Calculated properties

Crystal  Symmetry  System  Functional  Remark  Result  experiment
Co3NiCu  R3m  +1.6% uniaxial strain along [0001], other dimensions held  DFT-PBEsol  -  mean nearest-neighbor separation 2.442 Å; d_min(Cu–first shell) 2.453 Å; longest center-to-vertex distance in the Cu coordination polyhedron 2.563 Å  -
ordered In0.75Al0.25N  P3m1, no. 156  -  DFT (LDA)  doubtful: it includes the strain energy of another functional's geometry  formation energy per atom -0.47 eV atom⁻¹  -
MoNbO5  Amm2, no. 38  in the unit cell of VMoO5  DFT-PBE  -  magnetic moment per atom 0.08 μ_B/atom  -
Fe2LuO4  C2/m, no. 12  under biaxial strain of +1% in the (001) plane  DFT-PBE  -  magnetic moment per atom 0.00 μ_B/atom  unstrained Fe2LuO4 (charge-ordered layered rhombohedral-derived, R-3m): saturation moment per atom = 0.4143 μB (magnetisation)
ordered Ge0.625Si0.375  P3m1, no. 156  +1.5% biaxial strain in (0001), no Poisson relaxation  DFT-PBE  without LO-TO splitting  highest phonon wavenumber at q = 0 (without LO–TO splitting) 384 1/cm  -
PdRu  P4/mmm  -  DFT-PBE  -  incompressibility 237 GPa  -
ordered Zr0.75Hf0.25O2  P4/mmm, no. 123  at a pressure of 4.5 GPa  DFT (LDA)  -  V/N 10.3 Å3/atom  -
CdZnSeTe  Pm  -2% biaxial strain in the (001) plane  DFT-PBE  -  me* 0.07 m0  -
Al4PAs2Sb  Pm  -  DFT-PBEsol  doubtful  me* 0.19 m0  -
ordered Mo0.5W0.5S2  -  ultrathin sheet  DFT-PBE  -  lattice parameter along the a axis 3.185 Å; b 5.518 Å; mean nearest-neighbor separation 2.414 Å; vertical distance between the top and bottom atoms 3.135 Å; d_min(S–first shell) 2.411 Å; longest center-to-vertex distance in the S coordination polyhedron 2.422 Å  -
Zn5CdO6  Cm, no. 8  -  DFT-PBE  -  lattice parameter along the a axis 12.29 Å; b 3.333 Å; c lattice constant 7.943 Å; density 5.649 g/cm3; mean nearest-neighbor separation 2.015 Å; angle between the a and c axes of the conventional cell 104.7 deg  -
Ag6NBr3  Fm-3m, no. 225  -  PET-OMat-S (machine-learned potential)  -  lowest q = 0 optical phonon frequency ν_opt (minus sign if imaginary) -37.33 1/cm  -
ordered AlP0.5As0.5  P-4m2, no. 115  -  SevenNet-l3i5+D3(BJ) (machine-learned potential)  -  arithmetic mean of the Voigt and Reuss shear moduli 36.42 GPa; Young's modulus E in the Hill approximation 95.99 GPa; C11 145.9 GPa; C12 42.54 GPa; C13 73.22 GPa; C33 121.0 GPa  -
Pd6PtCo7  P4/mmm, no. 123  -  DFT-PBEsol  -  lattice parameter along the a axis 2.634 Å; c lattice constant 25.66 Å; density 11.62 g/cm3; mean nearest-neighbor separation 2.612 Å; d_min(Co–first shell) 2.608 Å; longest center-to-vertex distance in the Co coordination polyhedron 2.634 Å  -
ScLaO3  C2/m, no. 12  at a pressure of 3 GPa  DFT-PBE  doubtful  me* 1.56 m0  -
ordered Hg0.75Cd0.25  P63/mmc, no. 194  -  PET-OMAD-S (machine-learned potential)  -  formation energy per atom 0.00 eV atom⁻¹  -